SnS$_2$ [Fd$\bar{3}$m, #227]; HSE06@PBE; computed energy band gap: 2.02 eV; vs measured: SnS2 (berndtite, P-3m1): band gap 2.1 eV
BaSrIn$_2$O$_5$ [Cc, #9], [100] axis strained uniaxially by +1%; HSE06@PBE; computed energy band gap: 2.19 eV
glaserite-type K$_3$NaCr$_2$O$_8$; DFT (r2SCAN); computed energy band gap: 3.26 eV
rock-salt LiCl [Fm-3m], +2% biaxial strain in the (110) plane; DFT-LDA; computed energy band gap: 6.29 eV; vs measured: unstrained LiCl (NaCl structure, Fm-3m): band gap 9.4 eV
LiBrF$_6$ [R$\bar{3}$, #148]; TPSS; computed energy band gap: 3.89 eV
NiZn [P$\bar{6}$m2, #187]; DFT (r2SCAN); computed energy band gap: 0.00 eV
Ga$_2$BAs$_3$ [Imm2, #44], ε$_{biax}$ = -3% in the (010) plane; DFT (PBEsol) (remark: doubtful: the gap is so narrow that the bands may be crossed or inverted); computed energy band gap: 0.09 eV
NbTi [Pm$\bar{3}$m, #221]; DFT-LDA; computed energy band gap: 0.00 eV
CuBiOCl$_2$ [Cmcm, #63]; rev-vdW-DF2 (remark: doubtful: the gap is so narrow that the bands may be crossed or inverted); computed energy band gap: 0.11 eV
SiO$_2$ [Pna2$_1$, #33]; HSE06@PBE; computed energy band gap: 7.43 eV; vs measured: SiO2 (phase not stated): band gap 9.0 eV (indirect)
B2 NbRu [Pm$\bar{3}$m, #221]; WC; computed energy band gap: 0.00 eV
WMoSe$_4$, two-dimensional (2D) nanosheet, biaxial strain ε$_∥$ = +2.4%; HSE06@PBE (remark: doubtful: the step to a band edge, which was taken from another method's bands, may not hold here); computed energy band gap: 1.88 eV
PtNi$_2$Si$_6$ [P$\bar{3}$m1, #164], fixed CoNi$_2$Si$_6$ cell; DFT (PBE); computed energy band gap: 0.00 eV
InAs, ε$_{biax}$ = -1% in the (001) plane; DFT (PBEsol); computed energy band gap: 0.00 eV; vs measured: unstrained InAs (F-43m): band gap 0.35 eV (bulk)
CdZnSeTe [R3m, #160]; HSE06@PBE; computed energy band gap: 1.46 eV
ScAlN$_2$ [P4/mmm, #123], ε$_{biax}$ = +0.8% in the (100) plane; PBE+D2; computed energy band gap: 0.72 eV
HfSnS$_2$Se$_2$ [P3m1, #156], ε$_{biax}$ = -1% in the (0001) plane; GW (G₀W₀@PBE); computed energy band gap: 0.74 eV
ScNbO$_4$ [P$\bar{4}$m2, #115]; HSEsol; computed energy band gap: 3.27 eV; vs measured: ScNbO4 (monoclinic wolframite-type, P2/c): band gap 4.8 eV (powder, UV-vis diffuse reflectance)
Cs2CdSeSO6 [R-3m], R-3m order with 100% unlike pairs; PBE0; computed energy band gap: 5.62 eV
MgZn5O6 [P3m1], +3% uniaxial strain along [1-100]; DFT (PBEsol); computed energy band gap: 0.88 eV
InGaO3 [P63/mmc], +1.6% biaxial strain in the (0001) plane; DFT (PBE); computed energy band gap: 1.16 eV; vs measured: unstrained InGaO3 (β-Ga2O3 type, C2/m): band gap 3.3 eV (approximate)
ZnBi$_2$SiO$_6$ [R3, #146]; DFT (r2SCAN); computed energy band gap: 3.36 eV
γ-MgH$_2$, ε$_{biax}$ = +2% in the (001) plane; hybrid DFT (HSE06); computed energy band gap: 4.79 eV
Si$_5$C$_3$ [Pm, #6], [100] axis strained uniaxially by -1%; GFN1-xTB (tight binding); computed energy band gap: 0.00 eV